| formula | symmetry | system | measured | theory | remark | result |
|---|---|---|---|---|---|---|
| BeGaAlSe4 | I-4, No. 82 | -0.8% biaxial strain in the (001) plane | - | r2SCAN | - | energy relative to the unstrained cell 0.763 meV/atom; mean in-plane stress, positive in tension -0.688 GPa |
| Ti2AuZn | I4/mmm, No. 139 | on the lattice of Ti2PdZn | - | r2SCAN | - | resistivity times mean free path, ρλ (in the basal plane) 5.665 10⁻¹⁶ Ω m²; resistivity times mean free path, ρλ (along c) 12.58 10⁻¹⁶ Ω m² |
| La2Rh | Fm-3m, No. 225 | - | - | r2SCAN | without LO-TO splitting | top optical phonon 95 cm⁻¹ |
| wurtzite indium arsenide | - | - | - | PET-MAD-S 1.6 (machine-learned potential) | - | lowest optical phonon at the zone centre (negative if imaginary) 49.21 cm⁻¹ |
| Al4CO4 | Cmc21 | +0.5% biaxial strain in the (001) plane | unstrained Al4CO4 (Cmc21): volume = 12.46 Å³/atom (diffraction) | r²SCAN+D3(BJ)-ATM | - | volume 12.4 Å³ per atom |
| hexagonal magnesium boron nitride | - | +0.75% biaxial strain in the (0001) plane | - | r²SCANh | - | calculated smallest direct gap 2.421 eV; energy relative to the unstrained cell 0.968 meV/atom; mean in-plane stress, positive in tension 1.661 GPa |
| ZnAl2GeN4 | I-42m | - | - | WC | - | calculated smallest direct gap 2.850 eV |
| YScRuAg | P4mm, No. 99 | - | - | PET-MAD-S 1.6 (machine-learned potential) | without LO-TO splitting | top optical phonon 260 cm⁻¹ |